Computed values

GGA-PBE gives the (1 1 0) face of TiHfCN (P4/mmm) (thickness t = 9.0 Å) an E_surf of 1.30 J/m².

PET-MAD-S 1.6 (machine-learned potential) predicts that Zn3Cd2S4Se (Cm) has a G_Hill of 24.81 GPa, a VRH Young's modulus of 66.10 GPa, a maximum phonon frequency at Γ (simulation cell) of 322.2 1/cm, an alloy formation enthalpy from the Imm2 parent compounds Cd5S4Se and Zn5S4Se of 9.222 meV per atom, a VRH Poisson's ratio of 0.332 and a longitudinal wave speed cL in a polycrystal of 4.597 km/s.

r²SCAN predicts that the (1 1 0) face of ordered Si0.5Ge0.5O2 (I4_1md) (thickness t = 8.6 Å) has an E_surf of 1.22 J/m².

Measurements on Sn (Fd-3m) find a volume of 34.19 Å³/atom (diffraction). PET-OMat-S (machine-learned potential) predicts that alpha-Sn (Fd-3m) has a cell volume per atom of 36.8 Å3/atom.

PET-OMAD-S (machine-learned potential) predicts that the (11-20) face of RbTlSnF6 (P3m1) (thickness t = 6.2 Å) has an E_surf of 0.21 J/m².

LDA predicts that the (1 1 0) face of CsCl-type CoAl (thickness t = 12.0 Å) has an E_surf of 2.52 J/m².

GGA-PBEsol gives a (100)-oriented film of Ni2MnGa (~8 Å thick ({110} of the parent tetragonal lattice), outermost Mn replaced by W) a computed Eg of 0.00 eV.

Experiment gives YVO4 (I41/amd) an optical gap of 4.0 eV (absorption edge, approximate). r²SCAN predicts that YVO4 (I41/amd) has a computed Eg of 3.23 eV.

PET-OMAD-S (machine-learned potential) gives a neutral molybdenum monovacancy (V_{Mo}) in MoNbS2Se2 (P-6m2) (24-atom host supercell, chemical potentials taken from the elemental phases) (remark: doubtful: it includes the strain energy of another functional's geometry) a formation enthalpy of 6.30 eV.

GGA-PBE predicts that VAlBi (P3_112) has a N(E) within ~0.2 eV of EF of 0.608 states/eV per atom, a spin polarisation in the vicinity of the Fermi level of 28.53 % and a maximum local spin moment of 0.748 Bohr magnetons.

vdW-DF-C09 gives the (0 0 1) face of rutile HfO2 (P4_2/mnm) (thickness t = 6.4 Å) an IP of 6.36 eV.

GFN1-xTB (tight binding) predicts that Al2InGa9N12 (P31m) has a K0 of 92 GPa.

LAK gives the (0001) face of Te-I (thickness t = 10.0 Å) an E_surf of 0.50 J/m².

r²SCAN predicts that a neutral aluminum monovacancy (V_{Al}) (10-fold site) in ThPd4Al8 (C2/m) (26 atoms per supercell) has a mean radial shift ⟨Δr⟩ of the defect's first neighbours (negative if inward) of -0.043 Å and a maximum host-atom displacement of 0.125 Å.

PET-OMat-S (machine-learned potential) gives a neutral nitrogen monovacancy (V_{N}) in ordered Sc0.5In0.5N (R-3m) (-2% biaxial strain in the (0001) plane (cubic {111}), 28-atom supercell, referenced to the pure elements) a formation enthalpy of 2.28 eV.

HSE predicts that HoS (Fm-3m) has a maximum local spin moment of 3.927 Bohr magnetons.

LDA gives P substituting for Te in RhTe2 (Pa-3) (1 in 16) a N(E) within ~0.4 eV of EF of 0.593 states/eV per atom.

GGA-PBE predicts that the (1 0 0) face of In6Al (C2/m) (thickness t = 17.5 Å) has an average nearest-neighbor distance ⟨dNN⟩ of 3.152 Å, a vertical distance between the film's topmost and bottommost nuclei of 15.69 Å and a separation of the closest pair of atoms of 3.028 Å.

r2SCAN+rVV10 predicts that a sheet of Bi2Sb2SeSTe4 has an IP of 5.30 eV.

LDA+U predicts that the (110) surface of β-Zn2V2O7 (C2/m) (10.1 Å film) (remark: doubtful: it includes the strain energy of another functional's geometry) has an E_surf of 0.81 J/m².

GGA-PBE predicts that Ge substituting for Sb (site 2 of 3) in a sheet of BiSb3Se2Te4 (1 in 6) has a computed widest gap in the density of states around EF of 0.692 eV and a computed ε(lowest unoccupied) − ε(highest occupied) of 0.000 eV.

r²SCAN gives the (0 0 1) face of MgPt2Al (P2_1) (thickness t = 5.0 Å) (remark: doubtful) a N(E) within ~0.2 eV of EF of 0.388 states/eV per atom.

WC gives the (110) surface of rock-salt CsCl (Fm-3m) (12.5 Å film) an electron affinity of 0.57 eV.

PET-OMAD-S (machine-learned potential) gives the (1 0 0) face of YSc2InN4 (I-4m2) (thickness t = 9.4 Å) an E_surf of 1.02 J/m².